Computed values

We ran r2SCAN+rVV10 on ScGa(BO₃)₂ (R-3) and found that its volume is 9 Å³ per atom.
When BaLaCuTe₃ (Pnma) is calculated with r²SCAN, the volume is 34 Å³ per atom. Experiment gives it a volume of 32.60 Å³/atom (diffraction).
When lithium nickel silicate (Li₂NiSiO₄) (Pmn2₁) is calculated with r²SCAN, the volume is 10 Å³ per atom.
When Cd2In2O5 (R3m) is calculated with r²SCAN, the volume is 15 Å³ per atom.
When Ta₄SiC₂ (Cmcm) is calculated with GGA-PBEsol, the volume is 13 Å³ per atom.
We ran r2SCAN+rVV10 on ScWOs (Cmcm) and found that its volume is 17 Å³ per atom.
We ran r²SCAN on Ti₁₂AlSi₃C₈ (P6₃/mmc) and found that its volume is 12 Å³ per atom.
We ran r2SCAN+rVV10 on LiPN2 (I-42d) and found that its volume is 9 Å³ per atom. As measured, it has a volume of 9.31 Å³/atom (diffraction).
We ran r2SCANh on antiperovskite Ca₃SnO and found that its volume is 22 Å³ per atom. When it is measured, the volume is 22.59 Å³/atom (diffraction).
When Ca₃PtN (Pnma) is calculated with r²SCAN, the volume is 21 Å³ per atom.
We ran r2SCAN+rVV10 on ScTi₅N₆ (C2/m) and found that its volume is 10 Å³ per atom.
We ran r2SCAN+U on K2NiF4-type dicalcium silicate and found that its volume is 11 Å³ per atom. When Ca2SiO4 (P21/c) is measured, the volume is 12.36 Å³/atom (diffraction).
We ran HSEsol on Cd₈Si₈Sb₁₅As (C2) and found that its volume is 29 Å³ per atom.
When BaMnSbF (P4/nmm) is calculated with r2SCAN+rVV10, the volume is 24 Å³ per atom.
When Zr7Pd16Ga8Po (Fm-3m) is calculated with GGA-PBEsol, the volume is 16 Å³ per atom.
We ran r2SCAN+U on Mg₃ZnV₁₆O₃₆ (P1) and found that its volume is 12 Å³ per atom.
When Mg₂In₂Te₅ (C2) is calculated with r2SCAN+rVV10, the volume is 35 Å³ per atom.
When In16SbAs15 (I-43m) is calculated with r2SCAN+rVV10, the volume is 29 Å³ per atom.
When BaNi₄O₈ (R-3m) is calculated with r2SCAN+U+rVV10, the volume is 14 Å³ per atom.
We ran HSE on ordered MgSe₀.₈S₀.₂ (Cmc2₁) and found that its volume is 26 Å³ per atom.
We ran r²SCAN on manganese metasilicate (MnSiO₃) (C2/c) and found that its volume is 12 Å³ per atom. Measurements on MnSiO3 (P-1) find a volume of 11.60 Å³/atom (diffraction).
We ran r2SCAN+rVV10 on RbZnAs (P-6m2) and found that its volume is 28 Å³ per atom.
When Hg₂ZnO₃ (Cmc2₁) is calculated with r²SCAN, the volume is 15 Å³ per atom.
When Hf₂₄ZrSi₇O₆₄ (P-42m) is calculated with r²SCAN, the volume is 11 Å³ per atom.
When CuHg2AlTe4 (I-42m) is calculated with r2SCAN+rVV10, the volume is 31 Å³ per atom.
When Ta₂₄W₇Bi (Fmmm) is calculated with r²SCAN, the volume is 18 Å³ per atom.
When CdZr₄N₃ (P6₃/mmc) is calculated with r²SCAN, the volume is 15 Å³ per atom.
We ran r²SCAN on ordered Zr₄.₅Ti₀.₅In (P4/mmm) and found that its volume is 22 Å³ per atom.
We ran r²SCAN on Ca₃PdGe₃ (C2/m) and found that its volume is 23 Å³ per atom.
When CuAu-ordered In₀.₅Ga₀.₅P (P-4m2) is calculated with r2SCAN+rVV10, the volume is 23 Å³ per atom.
When MgZn2Se3 (Cc) is calculated with r²SCAN, the volume is 24 Å³ per atom.
We ran r2SCAN+rVV10 on Ag2HgSiTe3S (Cm) and found that its volume is 28 Å³ per atom.